According to DFT (r2SCAN), RbNaO (P4/nmm) has a density of 3.88 g/cm³, an energy above competing phases of -6 meV/atom and a cohesive energy of 2.77 eV/atom.
At the DFT (r2SCAN) level, Zr₃Pb₂C₂ (R3̄m) shows an energy above competing phases of 80 meV/atom and a states at Fermi level of 0.30 per eV per atom.
According to r2SCAN+rVV10, MgCdHfTe₄ (I4̄) has a bulk modulus of 25 GPa.
At the DFT (r2SCAN) level, the (100) facet of Fe₅Co₉NiSi₅ (P2₁) (remark: on (100), O next to Fe, H to Co, Fe and Ni) shows a barrier to splitting adsorbed H2O in r2SCAN of 0.78 eV, a barrier to splitting gaseous H2O in r2SCAN of 0.20 eV and a transition-state energy for splitting H2O in r2SCAN of 0.2 eV.
According to DFT (r2SCAN), Hf₁₁ZrNi₁₂ (Imm2) has a bulk modulus of 161 GPa.
At the DFT (r2SCAN) level, Y₈Rh₃Pd₂₁ (Fm3̄m) shows a bulk modulus of 140 GPa.
When Na2Te (Fm-3m) is measured, the volume is 32.42 Å³/atom (diffraction). At the r2SCAN+rVV10 level, Na2Te (Fm-3m) shows a volume of 31.6 Å³ per atom.
According to DFT (LDA), pyrite-type NiAs₂ (Pa3̄) has a net magnetic moment of 0.00 μB per atom.
At the DFT (r2SCAN) level, the (100) facet of Ca₈AuTa₁₅O₄₈ (P1) (remark: may be polar) shows a surface energy of 1.24 J/m².
According to r2SCAN+U+rVV10, V₂(BF₄)F₆ (P1) has a bulk modulus of 16 GPa.
At the DFT (r2SCAN) level, the (110) facet of Rh₂WO₆ (P4₂/mnm) shows an adsorption energy of whole H2O in r2SCAN of -1.40 eV.
At the DFT (r2SCAN) level, a neutral vacancy on the Zn sublattice in Zn₃BeS₄ (R3m) (Zn-rich) shows a formation energy of 4.39 eV.